Simulation summary

| compound | symmetry | case | method | remark | result | measured |
|---|---|---|---|---|---|---|
| Fe2CoPtNi2 | P4mm, No. 99 | -1.6% equibiaxial strain in (110) | PET-OMat-S (machine-learned potential) | - | strain energy per atom 3.794 meV per atom; average in-plane stress (σ_xx + σ_yy)/2 (tensile > 0) -3.291 GPa | - |
| Zr4SnC2Se | P-6m2, No. 187 | - | MS1 | - | atomic volume 17 Å3/atom | - |
| Ba2MgZnAl | Cm | - | r²SCAN+SOC | - | density of electronic states g(E) within roughly 0.4 eV on either side of the Fermi level 0.671 states/eV per atom; ΔH_mix relative to Ba2Zn2Al (Immm) and Ba2Mg2Al (Immm) 19.49 meV per atom | - |
| RbRhTe2 | R-3m, No. 166 | - | r²SCAN | - | crystal density 6.237 g/cm^3; average nearest-neighbor distance ⟨d_NN⟩ 2.934 Å; lattice parameter a 4.131 Å; c-axis lattice parameter 23.98 Å; mean distance d_avg of the 6 nearest atoms from the Rb site 3.612 Å | - |
| SnHfO3 | R3m, No. 160 | - | GGA-PBEsol | - | elastic tensor component C13 84.30 GPa; elastic tensor component C33 162.5 GPa; elastic tensor component C44 52.04 GPa; Poisson's ratio (Hill) 0.312; longitudinal acoustic velocity (polycrystalline average) 5.084 km s⁻¹; polycrystalline transverse sound velocity 2.656 km s⁻¹ | - |
| Nb2AuC | R-3m | - | r²SCAN | - | lowest q = 0 optical phonon frequency ν_opt (minus sign if imaginary) 74.73 cm-1 | - |
| PdCo8 | I4/mmm, No. 139 | +2% equibiaxial strain in (001) | HSE | doubtful: it relaxed to a cell whose proportions differ from the given one's by over 8% | total magnetic moment per atom 1.8 Bohr magnetons per atom | - |
| MgLu2SiO6 | R-3, No. 148 | - | GGA-PBEsol | - | elastic tensor component C33 296.8 GPa; elastic tensor component C44 59.02 GPa; Poisson's ratio (Hill) 0.291; longitudinal acoustic velocity (polycrystalline average) 5.575 km s⁻¹; polycrystalline transverse sound velocity 3.028 km s⁻¹; Debye temperature from elastic constants 465.5 K | - |
| Rb4HgP2 | R-3m, No. 166 | - | MACE-MPA-0 (machine-learned potential) | - | atomic volume 41 Å3/atom | - |
| TiRhAu | C2/c, No. 15 | keeping the TiRhCu lattice | r²SCAN | - | density of electronic states g(E) within roughly 0.2 eV on either side of the Fermi level 0.394 states/eV per atom | - |
| Li2HgS2 | I4/mmm, No. 139 | - | BEEF-vdW | - | atomic volume 21 Å3/atom | - |
| YZrZn2 | Fm-3m, No. 225 | - | r²SCAN | - | electrical resistivity at 300 K 63 μΩ cm | - |
| ordered Hf0.75Zr0.25VSn | Amm2, No. 38 | - | HSE03 | - | theoretical energy gap 0.0 eV | - |
| SnZn3Se2Te2 | R3m, No. 160 | - | HSE | - | theoretical energy gap 1.0 eV | - |
| Se5S3 | P1, No. 1 | - | PET-OMAD-S+D3(BJ) (machine-learned potential) | without LO-TO splitting | highest Γ-point phonon frequency 403 cm-1 | - |
| CsLiZnTe2 | P3m1 | - | r²SCAN | doubtful | mean high-frequency relative permittivity 5.506; static refractive index n(0) averaged over directions 2.347 | - |
| In4PNSb2 | Amm2, No. 38 | - | r²SCAN | - | lowest q = 0 optical phonon frequency ν_opt (minus sign if imaginary) 34.82 cm-1 | - |
| ordered Na0.5Li0.5CaSb0.5P0.5 | Pm, No. 6 | - | HSE | - | atomic volume 28 Å3/atom | - |
| Co2IrAl3 | P4/mmm, No. 123 | - | PBEsol+DMFT | - | largest lasting magnetic moment of any d shell in the paramagnetic regime 0.198 μ_B; maximum instantaneous local moment of a d shell 1.334 μ_B; quasiparticle mass enhancement 1.453 | - |
| Rb3Bi3Te2SSe3 | Cm, No. 8 | - | HSE | - | crystal density 5.736 g/cm^3; average nearest-neighbor distance ⟨d_NN⟩ 3.035 Å; lattice parameter a 7.576 Å; cell parameter along the b axis 13.17 Å; c-axis lattice parameter 8.568 Å; conventional unit-cell parameter β 107.6 degrees | - |
| ordered Mg0.25Zn0.75S0.5Te0.5 | C2, No. 5 | ε_[100] = -0.8%, uniaxial | HSE | - | maximum first-shell Te–neighbour separation r_max 2.762 Å; average lateral strain 0.267 % | - |
| CaF2-type NiSi2 | - | +4.5% [110]/[001] shear strain | HSE | - | density of electronic states g(E) within roughly 0.2 eV on either side of the Fermi level 0.242 states/eV per atom; mean Fermi velocity ⟨v_F⟩ 7.327 10⁵ m/s; strain energy per atom 5.983 meV per atom; σ_shear 3.765 GPa | - |
| LiGaGeSeS3 | P1, No. 1 | - | r²SCAN | - | atomic volume 23 Å3/atom | - |
| Mg6TiO8 | Fm-3m, No. 225 | - | SevenNet-0 (machine-learned potential) | - | longitudinal acoustic velocity (polycrystalline average) 8.110 km s⁻¹; polycrystalline transverse sound velocity 4.622 km s⁻¹; Debye temperature from elastic constants 701.3 K | - |
| NbS2 | P63/mmc, No. 194 | - | HSE06+D3(BJ) | - | atomic volume 18 Å3/atom | - |
| KAgTe | P63/mmc, No. 194 | - | r²SCAN | - | lowest q = 0 optical phonon frequency ν_opt (minus sign if imaginary) 38.02 cm-1 | - |
| Ruddlesden-Popper Ba2SnO4 | I4/mmm, No. 139 | ε_[100] = +1.5%, uniaxial | PET-MAD-S 1.6 (machine-learned potential) | - | mean phonon thermal conductivity κ_ph at a temperature of 300 K 5.760 W/mK; κ_L (⊥ c, 300 K) 6.284 W/mK; lattice thermal conductivity κ_L along c at 300 K 4.711 W/mK; orientation-averaged phonon thermal conductivity at 300 K for isotopically pure material 5.791 W/mK | - |
| SrCuBiS3 | Cmcm, No. 63 | - | HSE | - | lattice parameter a 3.998 Å; cell parameter along the b axis 13.04 Å; c-axis lattice parameter 10.46 Å; crystal density 5.558 g/cm^3; average nearest-neighbor distance ⟨d_NN⟩ 2.560 Å | - |
| ordered In0.75Ga0.25Se0.5S0.5 | R3m, No. 160 | +1% equibiaxial strain in (0001) | rVV10 | - | lowest q = 0 optical phonon frequency ν_opt (minus sign if imaginary) 21.10 cm-1 | - |
| SnS2 | Fd-3m, No. 227 | - | HSE | - | theoretical energy gap 2.1 eV | SnS2 (P-3m1): band gap 2.28 eV (single crystal, XPS and inverse photoemission) |
| Cu3As | Pm-3m | - | BLYP | - | atomic volume 25 Å3/atom | Cu3As (P-3c1): volume 13.48 Å³/atom (diffraction) |
| MgVO3 | Cmcm, No. 63 | ε_[001] = -2%, uniaxial | HSE | - | atomic volume 14 Å3/atom | unstrained MgVO3 (Cmmm): volume 13.88 Å³/atom (diffraction) |